| formula | symmetry | system | functional | result | experiment |
|---|---|---|---|---|---|
| ZrMoN₂ | R3̄m | keeping the TiMoN₂ lattice | DFT-PBE | density of states within about 0.2 eV of the Fermi level 0.409 states/eV per atom; mean Fermi velocity 6.381 10⁵ m/s | - |
| La₂FeAlO₆ | P4/mmm | - | DFT-r2SCAN | density of states within about 0.2 eV of the Fermi level 0.232 states/eV per atom; spin polarisation near the Fermi level -52.83 % | - |
| tetrataenite (NiFe) | - | optimized from a Cmmm geometry | DFT-r2SCAN | density of states within about 0.2 eV of the Fermi level 0.599 states/eV per atom; mean Fermi velocity 5.299 10⁵ m/s; spin polarisation near the Fermi level -56.91 %; largest spin moment on one atom 2.913 μB | NiFe (alloy, Fm-3m): ordered moment 2.6 μB (for Fe, neutron diffuse scattering) |
| FeCoPtNi | Pmm2 | uniaxial [010] strain of -0.8% | vdW-DF-C09 | density of states within about 0.2 eV of the Fermi level 1.036 states/eV per atom; mean Fermi velocity 2.758 10⁵ m/s; spin polarisation near the Fermi level -59.44 %; largest spin moment on one atom 2.717 μB | - |